Computed values

formula; space group; system; method; remark; result; experiment
BiSc₃Se₂Te₄; -; atomically thin sheet; PBEsol0; doubtful; ionization energy 6.71 eV; -
In₂AlP₂Sb; Imm2; neutral missing In atom (next to 4 P), relative to the pure elements, supercell of 30 atoms; PET-OMat-S (machine-learned potential); -; E_form 3.32 eV; -
CdMg3O4; Cm; -; PBE; -; "length of lattice vector a 12.22 Å; b 3.373 Å; cell length c 5.872 Å; ρ_calc 3.887 g/cm3; mean distance to the closest neighbouring atom 2.016 Å; conventional-cell β 118.4 deg"; -
InGa₂P₃; Cmc2₁; -; PBEsol; -; E_f -0.31 eV per atom; -
PbSi₂C₂Sn; Cm; -; PBEsol; -; "ρ_calc 6.241 g/cm3; mean distance to the closest neighbouring atom 2.087 Å; length of lattice vector a 21.05 Å; b 3.229 Å; cell length c 6.358 Å; conventional-cell β 90.87 deg"; -
PbSnSb2; P-6m2; (11-20) surface, 5.1 Å film; LDA; -; WF 4.60 eV; -
Ta₂Nb₃N₅; P6̄m2; neutral B in an interstitial position, supercell size: 40 atoms; PBEsol; -; electronic density of states near the Fermi level (within about 0.4 eV) 0.172 states/eV per atom; -
Ga₆N₅As; P3m1; -; GFN1-xTB (tight binding); -; "second-order elastic constant C44 27.12 GPa; polycrystalline Poisson's ratio ν (Hill average) 0.304"; -
NbWS2Se2; P-6m2; neutral W vacancy, 24-atom cell; PBE+D3(BJ); -; "mean outward displacement of first-shell atoms from the defect site 0.053 Å; maximum displacement of a host atom from its unrelaxed position 0.094 Å"; -
Rb2PdC2; P-3m1; (11-20) surface, 8.2 Å film; PBE; -; γ_surf 0.32 J/m²; -
Zr₂CN; P4/mmm; -; PET-OMAD-S (machine-learned potential); -; E_f -1.51 eV per atom; -
B2 NiMn; Pm-3m; -; rev-vdW-DF2; -; theoretical band gap 0.00 eV; NiMn (L1_0, P4/mmm): band gap 0 eV (a metal, no gap)
4H-SnS₂; P6₃mc; atomically thin sheet, 5L; PBE+D3(BJ); -; "mean distance to the closest neighbouring atom 2.582 Å; distance between the outermost atomic planes 26.33 Å; mean layer spacing 5.841 Å"; -
ScGe₂SbSe₅; P3m1; -; rev-vdW-DF2; -; average volume per atom 24.1 Å³ per atom; -
ferroelectric LiNbO₃; -; -; SevenNet-l3i5 (machine-learned potential); -; average volume per atom 11.1 Å³ per atom; volume 10.63 Å³/atom (293 K, diffraction)
orthorhombic ZnCl₂(100) surface; -; slab thickness = 12.8 Å; RPBE; -; CBM depth below vacuum 3.52 eV; -
chalcopyrite MgSiAs₂(110) surface; I4̄2d; slab thickness = 10.5 Å; PBEsol; -; theoretical band gap 0.90 eV; bulk MgSiAs2 (I-42d): band gap 1.83 eV
Li₂PtSb(110) surface; F4̄3m; slab thickness = 9.0 Å; PBEsol; -; electronic density of states near the Fermi level (within about 0.2 eV) 0.308 states/eV per atom; -
Pt₂GeSi(010) surface; P2₁/m; slab thickness = 7.3 Å; r2SCAN; doubtful: it includes the strain energy of another functional's geometry; γ_surf 1.39 J/m²; -
Cu₃In₂AlO₆(100) surface; C2/m; slab thickness = 21.1 Å; PBEsol; -; γ_surf 1.79 J/m²; -
In₂GaSe₃; -; atomically thin sheet; PBE+D3; -; ionization energy 5.77 eV; -
HfZrO4; Pc; -; r2SCAN; doubtful: it includes the strain energy of another functional's geometry; E_f -3.86 eV per atom; -
zinc-blende AlN(110) surface; -; slab thickness = 9.3 Å; PBEsol; -; ionization energy 5.74 eV; AlN (P63mc): ionisation energy 9.5 eV (air-exposed epitaxial film, unchanged after sputter and anneal, synchrotron ARUPS)
vacancy-ordered double perovskite Rb2TiCl6; Fm-3m; (111) surface, 11.8 Å film; PBE; -; ionization energy 6.72 eV; -